Relaxed structures from a DFT study of Ce on Nb's site in Nb2O5 (C2/c)

They can include metastable forms and reference structures, such as a clean host or a free molecule. Learned potentials proposed many of the starting structures, and made any amorphous part.

A periodic cell (CeNb19O50, net moment 1 μB), relaxed in DD-RSH-CAM with forces of up to 0.13 eV/Å left:
70
Lattice="6.3972 -7.3394 0.0298 -7.8231 -2.4465 5.3619 -4.9713 -7.3394 -5.4214" pbc="T T T"
Nb -0.839 -13.471 -4.061
Nb -3.525 -10.988 -4.064
O -5.598 -6.957 -4.061
Ce -3.638 -6.303 -3.929
O -1.804 -14.999 -3.357
O -1.711 -10.102 -3.406
O 2.079 -11.874 -2.764
O -4.186 -9.44 -2.847
O -0.776 -12.464 -2.59
O -7.164 -10.018 -2.627
O -0.806 -7.567 -2.633
O -3.226 -11.816 -2.067
O 3.174 -9.442 -2
O -3.259 -7.026 -1.874
Nb -4.201 -13.352 -1.471
O -6.02 -12.844 -1.375
Nb -1.411 -10.961 -1.377
Nb -7.837 -8.545 -1.42
Nb 2.166 -10.936 -1.278
O 0.367 -10.317 -1.294
Nb -4.259 -8.59 -1.279
O -6.048 -7.93 -1.341
Nb -1.413 -6.072 -1.33
Nb 2.172 -6.1 -1.35
O 0.373 -5.48 -1.323
O -8.795 -11.962 -0.766
O -2.548 -14.383 -0.7
O -2.435 -9.458 -0.678
O 3.93 -7.013 -0.684
O -2.434 -4.555 -0.677
O -4.899 -14.963 -0.446
O -4.915 -10.078 -0.125
O 1.484 -7.617 -0.135
O -4.913 -5.145 -0.12
O 1.464 -2.725 -0.14
O -7.846 -9.53 0.043
O -7.804 -14.464 0.083
O -1.483 -11.984 0.059
O -1.442 -7.072 0.127
O -1.476 -2.196 0.079
O -10.229 -10.269 0.504
O -3.962 -12.57 0.664
O -3.954 -7.682 0.692
O 2.414 -5.191 0.667
O -3.945 -2.757 0.687
O -6.727 -11.657 1.306
Nb -8.547 -11.041 1.28
Nb -2.16 -8.599 1.324
O -6.762 -6.738 1.293
Nb -8.574 -6.127 1.31
Nb -4.966 -6.14 1.339
Nb -2.168 -3.703 1.335
Nb -4.944 -11.073 1.365
O -0.358 -9.198 1.365
Nb 1.433 -8.567 1.359
O -0.352 -4.262 1.379
O -3.152 -10.106 2.011
O -9.496 -7.608 2.047
O -3.126 -5.218 1.991
O -5.652 -9.531 2.544
O 0.766 -6.965 2.462
O -5.613 -4.668 2.554
O -8.558 -5.092 2.747
O -2.17 -7.608 2.794
O -4.681 -2.117 3.335
O -4.645 -7.031 3.358
Nb -2.848 -10.962 4.036
Nb -2.856 -6.135 4.026
Nb -5.635 -3.646 4.018
O -7.431 -3.018 4.062

A periodic cell (CeNb19O50, charge -1), relaxed in DD-RSH-CAM with forces of up to 0.20 eV/Å left:
70
Lattice="6.3972 -7.3394 0.0298 -7.8231 -2.4465 5.3619 -4.9713 -7.3394 -5.4214" pbc="T T T"
Nb -0.817 -13.484 -4.064
O -5.601 -6.961 -4.077
Ce -3.616 -6.186 -4.079
Nb -3.531 -11.026 -4.044
O -1.801 -15.013 -3.359
O -1.715 -10.12 -3.409
O 2.072 -11.844 -2.767
O -4.19 -9.487 -2.831
O -0.759 -12.477 -2.585
O -7.146 -10.022 -2.641
O -0.793 -7.583 -2.63
O -3.221 -11.866 -2.041
O 3.168 -9.43 -1.993
O -3.246 -7.024 -1.911
Nb -4.283 -13.448 -1.383
O -6.06 -12.754 -1.428
Nb -1.46 -10.998 -1.386
Nb -7.839 -8.523 -1.398
Nb 2.133 -10.919 -1.283
O 0.337 -10.328 -1.306
Nb -4.239 -8.558 -1.312
O -6.032 -7.938 -1.345
Nb -1.445 -6.075 -1.35
Nb 2.16 -6.092 -1.347
O 0.36 -5.496 -1.332
O -8.8 -11.964 -0.772
O -2.409 -14.342 -0.693
O -2.438 -9.456 -0.678
O 3.923 -7.016 -0.689
O -2.444 -4.563 -0.689
O -4.931 -14.891 -0.388
O -4.905 -10.058 -0.113
O 1.475 -7.627 -0.127
O -4.918 -5.139 -0.122
O 1.472 -2.742 -0.116
O -7.835 -14.453 0.074
O -1.46 -11.953 0.1
O -7.839 -9.537 0.052
O -1.448 -7.078 0.115
O -1.484 -2.2 0.076
O -10.218 -10.293 0.51
O -3.949 -12.562 0.67
O -3.948 -7.673 0.687
O 2.396 -5.216 0.663
O -3.949 -2.76 0.696
O -6.726 -11.658 1.296
Nb -8.552 -11.053 1.281
Nb -2.154 -8.601 1.314
O -6.741 -6.737 1.318
Nb -8.542 -6.119 1.302
Nb -4.945 -6.139 1.339
O -0.361 -4.277 1.35
Nb -2.169 -3.696 1.333
Nb -4.946 -11.059 1.358
O -0.359 -9.199 1.378
Nb 1.435 -8.56 1.379
O -3.148 -10.101 2.014
O -9.465 -7.598 2.037
O -3.143 -5.223 1.989
O -5.654 -9.534 2.55
O 0.761 -7.009 2.502
O -5.611 -4.668 2.563
O -2.175 -7.599 2.779
O -8.555 -5.085 2.75
O -4.658 -7.035 3.352
O -4.665 -2.128 3.36
Nb -2.853 -10.963 4.032
Nb -2.842 -6.118 4.016
Nb -5.63 -3.657 4.037
O -7.431 -3.026 4.071

A periodic cell (CeNb19O50, charge -2, net moment 1 μB), relaxed in DD-RSH-CAM:
70
Lattice="6.3972 -7.3394 0.0298 -7.8231 -2.4465 5.3619 -4.9713 -7.3394 -5.4214" pbc="T T T"
Nb -0.833 -13.487 -4.073
O -5.721 -7.063 -4.069
Ce -3.671 -6.225 -4.093
Nb -3.534 -11.027 -4.041
O -1.694 -10.118 -3.426
O -1.828 -15.013 -3.342
O -4.174 -9.456 -2.85
O 2.052 -11.801 -2.734
O -0.733 -12.476 -2.583
O -7.138 -10.014 -2.641
O -0.802 -7.575 -2.637
O -3.197 -11.824 -2.08
O 3.177 -9.411 -2.001
O -3.24 -7.03 -1.837
O -6.074 -12.704 -1.458
Nb -4.317 -13.467 -1.403
Nb -1.467 -11.016 -1.405
Nb -7.832 -8.511 -1.398
Nb 2.155 -6.093 -1.359
Nb 2.115 -10.89 -1.268
O 0.325 -10.298 -1.301
Nb -4.23 -8.557 -1.306
O -6.024 -7.929 -1.337
Nb -1.461 -6.069 -1.347
O 0.357 -5.505 -1.328
O -8.783 -11.99 -0.8
O -2.393 -14.339 -0.687
O -2.431 -9.453 -0.675
O 3.915 -7.011 -0.708
O -2.44 -4.557 -0.681
O -4.933 -14.895 -0.57
O 1.486 -7.644 -0.153
O -4.895 -10.062 -0.114
O -4.92 -5.127 -0.117
O 1.473 -2.739 -0.122
O -7.811 -9.534 0.045
O -7.792 -14.473 0.079
O -1.461 -11.949 0.092
O -1.431 -7.072 0.126
O -1.485 -2.203 0.063
O -10.153 -10.342 0.462
O 2.382 -5.207 0.641
O -3.963 -12.579 0.653
O -3.949 -7.674 0.697
O -3.942 -2.748 0.713
O -6.709 -11.668 1.283
Nb -8.546 -11.047 1.278
Nb -2.148 -8.603 1.299
O -6.736 -6.735 1.323
Nb -8.543 -6.125 1.302
Nb -4.942 -6.131 1.343
O -0.364 -4.263 1.344
Nb -2.179 -3.688 1.333
Nb -4.941 -11.07 1.356
O -0.36 -9.206 1.389
Nb 1.429 -8.528 1.383
O -3.145 -10.095 2.009
O -3.136 -5.225 1.979
O -9.426 -7.567 2.066
O 0.769 -6.947 2.413
O -5.663 -9.528 2.532
O -5.602 -4.674 2.56
O -8.546 -5.056 2.738
O -2.168 -7.599 2.771
O -4.654 -7.041 3.347
O -4.667 -2.122 3.356
Nb -2.845 -10.958 4.026
Nb -2.826 -6.133 4.014
Nb -5.626 -3.655 4.04
O -7.424 -3.011 4.088
